monoclinic Ga<sub>2</sub>O<sub>3</sub>, (001) surface plane, 11.2 Å film / LDA / average nearest-neighbor distance ⟨d<sub>NN</sub>⟩: 1.829 Å / film thickness t from the outermost nuclear positions: 10.27 Å / shortest interatomic distance: 1.775 Å
GeSi<sub>3</sub>C (Cm) / PBEsol / electronic density of states near the Fermi level (within about 0.2 eV): 0.052 states/eV per atom
inverse spinel Ga<sub>2</sub>MgO<sub>4</sub> (Imma), neutral Ga monovacancy (V<sub>Ga</sub>) (4-fold site), 28-atom cell, from the pure elements / vdW-DF2 (remark: doubtful: it includes the strain energy of another functional's geometry) / energy of formation: 9.00 eV
SnSiO<sub>4</sub> (Cmmm), (010) surface plane, 13.0 Å film / SevenNet-l3i5 (machine-learned potential) / surface formation energy: 1.13 J m-2
Pt<sub>2</sub>TeS<sub>3</sub>, two-dimensional (2D) nanosheet / HSE06@PBE / E<sub>vac</sub> − E<sub>VBM</sub>: 6.02 eV
violarite (FeNi2S4) (Fd-3m) / AM05 / electronic density of states near the Fermi level (within about 0.4 eV): 0.540 states/eV per atom
GeSnSSe (R3m), neutral Ge monovacancy (V<sub>Ge</sub>), 28-atom cell / PBEsol / mean outward displacement of first-shell atoms from the defect site: 0.121 Å / largest host-atom relaxation distance: 0.201 Å
HfTiO4 (P21/m), (010) surface, 5.5 Å film / PBE / surface formation energy: 0.91 J m-2
TiSiO<sub>4</sub> (Pmn2<sub>1</sub>), (100) surface plane, 8.5 Å film / PBE / average nearest-neighbor distance ⟨d<sub>NN</sub>⟩: 1.745 Å / film thickness t from the outermost nuclear positions: 7.530 Å / shortest interatomic distance: 1.657 Å
Nb2Cr2CN (P4mm), Zr substituting for Nb (next to 4 C and 1 N), 1 in 8 / SevenNet-0 (machine-learned potential) / energy of substitution: -0.11 eV
VTa<sub>3</sub>O<sub>10</sub> (Pm), N incorporated on the O sublattice (N<sub>O</sub>) (site 10 of 10), 5% N / PBEsol / a: 3.891 Å / cell parameter along the b axis: 3.784 Å / lattice parameter c: 12.72 Å / doped-site bond distance d<sub>avg</sub>, averaged over the 2 nearest neighbours: 1.984 Å / relative variation of the volume per atom: 0.374 %
cubic HgTe (F-43m), (110) surface plane, 4.7 Å film / PBEsol / electron affinity: 3.89 eV [experimental value: HgTe (F-43m): electron affinity = 5.5 eV]
PdSeS (Pca21), (100) surface, 8.8 Å film / r²SCAN / E<sub>vac</sub> − E<sub>VBM</sub>: 5.45 eV
tetragonal scheelite VBiO<sub>4</sub>, (001) surface plane, 11.6 Å film / PBEsol / average nearest-neighbor distance ⟨d<sub>NN</sub>⟩: 1.818 Å / film thickness t from the outermost nuclear positions: 10.40 Å / shortest interatomic distance: 1.662 Å
NiPtSi<sub>2</sub> (Pmc2<sub>1</sub>), (010) surface plane, 11.7 Å film / LDA / WF: 5.01 eV
In<sub>3</sub>P<sub>2</sub>Sb (P3m1), neutral In monovacancy (V<sub>In</sub>) (next to 3 P and 1 Sb), under +2% of biaxial strain in the (0001) plane ({111} on the underlying cubic axes), 24-atom cell / PBEsol / mean outward displacement of first-shell atoms from the defect site: -0.655 Å / largest host-atom relaxation distance: 2.391 Å
Ta<sub>2</sub>O<sub>5</sub> (Cmmm), (010) surface plane, 19.5 Å film / PBEsol / electron affinity: 4.71 eV [experimental value: Ta2O5 (phase not stated): electron affinity = 3.3 eV]
wurtzite MgSe (P6<sub>3</sub>mc), (11-20) surface plane, 6.3 Å film / PBEsol+D3 (remark: doubtful: it includes the strain energy of another functional's geometry) / surface formation energy: 0.64 J m-2
sphalerite (ZnS), (110) surface plane, 7.6 Å film / PBE0@PBE / E<sub>vac</sub> − E<sub>VBM</sub>: 7.28 eV [experimental value: ionisation energy = 7.5 eV ((110) face, photoemission)]
PbBr<sub>2</sub> (Cmce), two-dimensional (2D) nanosheet, 2 layers / rev-vdW-DF2 / calculated electronic band gap: 2.59 eV [experimental value: bulk PbBr2 (Pnma): optical gap = 3.93 eV (8 K, two-photon excitation spectroscopy)]
In3Al3P2Sb4 (P3m1), neutral P vacancy (next to 4 Al), 36-atom cell / PBE / mean outward displacement of first-shell atoms from the defect site: -0.016 Å / largest host-atom relaxation distance: 0.926 Å
AgNbO3 (P4/mbm) / PBEsol / calculated electronic band gap: 0.81 eV [experimental value: AgNbO3 (phase not stated): band gap = 2.8 eV (approximate)]
Ge<sub>5</sub>SiN<sub>8</sub> (I-4), neutral N monovacancy (V<sub>N</sub>) (next to 2 Ge and 1 Si), 28-atom cell, from the pure elements / PET-OMat-S (machine-learned potential) / energy of formation: 2.85 eV
1T-NiTe2 (P-3m1), Pb substituting for Ni, 1 in 9 / LDA (VWN) / electronic density of states near the Fermi level (within about 0.4 eV): 0.577 states/eV per atom
SnGeSi<sub>10</sub> (Cm) / LDA / mean atomic volume: 21.2 Å³/atom
WPBr (R3m), two-dimensional (2D) nanosheet, 3 layers / PET-OMAD-S+D3(BJ) (machine-learned potential) / cleavage energy E<sub>cl</sub>: 1.06 J m-2
Cu$_2$CdTiS$_4$ (I-42m, no. 121), neutral Cd on the Cu site, 32 atoms/cell / PBEsol (remark: doubtful) / total magnetic moment per cell: 0.481 Bohr magnetons / highest spin moment of any atom: 0.092 Bohr magnetons
orthorhombic SnAg<sub>3</sub>, (100) surface plane, 7.3 Å film / PBE+D3(BJ) (remark: doubtful: it includes the strain energy of another functional's geometry) / surface formation energy: 1.08 J m-2
Pb<sub>4</sub>TeS<sub>2</sub>Se (Pmmm) / WC (remark: doubtful: it includes the strain energy of another functional's geometry) / energy relative to the composition-weighted average of Pb<sub>4</sub>S<sub>3</sub>Se and Pb<sub>4</sub>Te<sub>3</sub>Se in their Pmmm forms: 42.22 meV per atom
Ge<sub>3</sub>SnSi<sub>2</sub>N<sub>8</sub> (Pm) / MACE-MPA-0 (machine-learned potential) / isotropic aggregate V<sub>P</sub>: 7.281 km/s / polycrystalline shear wave velocity: 3.750 km/s / elastic-constant Debye temperature T<sub>D</sub>: 537.2 K
Ta<sub>3</sub>GeSi<sub>5</sub> (C2) / PBE / electronic density of states near the Fermi level (within about 0.2 eV): 0.372 states/eV per atom
NaCl-type SnAs, neutral As-on-Sn antisite (As<sub>Sn</sub>), 32-atom cell, As-rich / PET-OMat-S (machine-learned potential) / energy of formation: 0.43 eV